{"compound": "ordered Ga0.5Al0.5P", "space_group": "P3m1", "system": "(11-20) face, 7.7 Å thin film", "method": "r2SCAN", "valence band maximum below the vacuum level [eV]": 5.9}
{"compound": "W2AgYO8", "space_group": "C2/m", "method": "vdW-DF-cx", "enthalpy of formation [eV/atom]": -2.5}
{"compound": "Sn2GeSiO8", "space_group": "P2", "system": "neutral Ge-on-Si antisite, 48-atom cell, from the pure elements", "method": "r2SCAN", "E_form [eV]": 3.0}
{"compound": "magnesium germanium nitride (MgGeN2)", "space_group": "P3m1", "system": "neutral missing Mg atom (VMg), supercell size: 36 atoms", "method": "PBEsol", "M_tot per cell [μB]": 2, "largest on-site spin moment [μB]": 0.383}
{"compound": "cubic BaTiO3", "space_group": "Pm-3m", "method": "optB88-vdW", "atomic volume [A^3/atom]": 13, "experimental value": "volume = 13.61 Å³/atom (diffraction)"}
{"compound": "InAl2B3As6", "space_group": "Cm", "method": "PET-OMat-S (machine-learned potential)", "enthalpy of formation [eV/atom]": 0.1}
{"compound": "L21 AlCo2V", "system": "neutral missing vanadium atom (Va_{V}), supercell size: 32 atoms", "method": "r2SCAN", "DOS near E_F (about ±0.4 eV) [states/eV per atom]": 0.479, "M_tot per cell [μB]": 11, "largest on-site spin moment [μB]": 1.045}
{"compound": "alpha-VSr2O4", "method": "PBEsol", "DOS near E_F (about ±0.4 eV) [states/eV per atom]": 0.297, "spin polarisation in the vicinity of the Fermi level [%]": 69.41, "largest on-site spin moment [μB]": 0.595}
{"compound": "AlGa2P2Sb", "space_group": "P3m1", "system": "(11-20) face, 8.1 Å thin film", "method": "PBE", "calculated lowest direct band-gap energy E_dir [eV]": 1.277}
{"compound": "ZnHgMgS3", "space_group": "P3m1", "system": "(11-20) face, 7.9 Å thin film", "method": "PBEsol", "E_surf [J/m^2]": 0.4}
{"compound": "MoVN2", "space_group": "P-3m1", "system": "(10-10) face, 9.7 Å thin film", "method": "PBE", "calculated E_gap [eV]": 0.0}
{"compound": "tungsten (W)", "system": "(110) face, 11.2 Å thin film", "method": "BLYP+SOC", "WF [eV]": 4.4, "experimental value": "work function = 5.22 eV (bcc, (110) face)"}
{"compound": "WMoS2Se2", "space_group": "Cm", "system": "sheet, 1 layer", "method": "optB88-vdW", "remark": "doubtful", "directional harmonic mean hole mass ⟨1/m_h*⟩⁻¹ [m_0]": 3.537}
{"compound": "CoPd", "space_group": "Pmmn", "system": "(100) surface, 6.6 Å film", "method": "LDA", "WF [eV]": 4.5}
{"compound": "Hf2ZrNbN4", "space_group": "Cmmm", "system": "neutral N vacancy (next to 4 Hf, 1 Nb and 1 Zr), 32-atom cell, from the pure elements", "method": "PET-MAD-S 1.6 (machine-learned potential)", "E_form [eV]": 2.7}
{"compound": "AlGa2In3Sb6", "space_group": "P3m1", "method": "PBE+D3(BJ)", "calculated energy separation between the highest filled and lowest empty states [eV]": 0.000}
{"compound": "ordered Hf0.5Zr0.25Ti0.25S2", "space_group": "C2/m", "method": "MACE-MPA-0+D3(BJ) (machine-learned potential)", "enthalpy of formation [eV/atom]": -1.6}
{"compound": "ordered GeZr0.5Ti0.5O4", "space_group": "P2/m", "method": "MACE-MPA-0 (machine-learned potential)", "atomic volume [A^3/atom]": 11}
{"compound": "tungsten digermanide (WGe2)", "space_group": "I4/mmm", "method": "PBE", "atomic volume [A^3/atom]": 16}
{"compound": "ordered Sr0.25Ca0.75O", "space_group": "C2/m", "method": "optB88-vdW", "calculated E_gap [eV]": 3.5}
{"compound": "MnNbN", "space_group": "I4_1md", "system": "(110) face, 7.4 Å thin film", "method": "PBE", "mean distance to the closest neighbouring atom [Å]": 1.951, "film thickness (nucleus to nucleus) [Å]": 6.124, "min. internuclear distance [Å]": 1.831}
{"compound": "Sb6SSe4Te4", "system": "Si atom occupying a Sb lattice site (SiSb) (site 3 of 4) in a sheet, 5.56% Si doping", "method": "PBEsol", "vertical height h between the lowest and highest atoms [Å]": 7.096, "average of the 6 shortest interatomic distances from the doping site [Å]": 2.679, "relative change in area per atom [%]": -0.946}
{"compound": "AlIn2P2Sb", "space_group": "P-3m1", "method": "PBEsol", "elastic stiffness coefficient c33 [GPa]": 109.9, "elastic stiffness coefficient c44 [GPa]": 36.52, "Poisson's ratio ν_H in the Hill approximation": 0.328, "longitudinal sound speed in the polycrystalline material [km s⁻¹]": 4.449, "transverse acoustic velocity v_T in polycrystalline form [km s⁻¹]": 2.249, "θ_D^el [K]": 271.7}
{"compound": "PtTi3", "space_group": "Pm-3n", "system": "Mg atom occupying a Ti lattice site (MgTi), 1 in every 24 substituted", "method": "PBEsol", "energy of substitution [eV]": 1.1}
{"compound": "HfThSi2O8", "space_group": "I-4m2", "system": "(100) surface, 10.3 Å film", "method": "r2SCAN", "conduction band minimum below the vacuum level [eV]": 2.5}
{"compound": "W2Mo2S7Te", "space_group": "P3m1", "system": "Sb substituting for W (next to 6 S), 1 in 6", "method": "PBE", "remark": "doubtful", "M_tot per cell [μB]": 0.082, "largest on-site spin moment [μB]": 0.023}
{"compound": "HgGeO3", "space_group": "R32", "method": "PBE", "lattice constant a [Å]": 5.575, "cell parameter along the c axis [Å]": 13.67}
{"compound": "WGeSi", "space_group": "Cm", "method": "PBEsol", "DOS near E_F (about ±0.4 eV) [states/eV per atom]": 0.214}
{"compound": "C40 vanadium disilicide", "system": "(0001) face, 8.4 Å thin film", "method": "r2SCAN", "calculated E_gap [eV]": 0.0, "experimental value": "bulk VSi2 (P6222): band gap = 0 eV (a metal, no gap)"}
{"compound": "WNb2TaO8", "space_group": "Cmm2", "method": "PBEsol", "DOS near E_F (about ±0.4 eV) [states/eV per atom]": 0.409}
{"compound": "WSeTe", "space_group": "P6_3mc", "method": "r2SCAN+D3(BJ)", "lattice constant a [Å]": 3.414, "cell parameter along the c axis [Å]": 13.57, "calculated density [g/cm3]": 9.466, "mean distance to the closest neighbouring atom [Å]": 2.601, "mean interlayer spacing ⟨d⟩ [Å]": 6.784}
{"compound": "natrite (soda ash)", "method": "PBE", "lattice constant a [Å]": 8.959, "b-axis length [Å]": 5.339, "cell parameter along the c axis [Å]": 6.144, "calculated density [g/cm3]": 2.450, "mean distance to the closest neighbouring atom [Å]": 1.692, "conventional-cell β [°]": 102.2, "experimental value": "a = 8.905, b = 5.237, c = 6.045 Å (on the paper's own axes), density = 2.533 g/cm³ (given as specific gravity)"}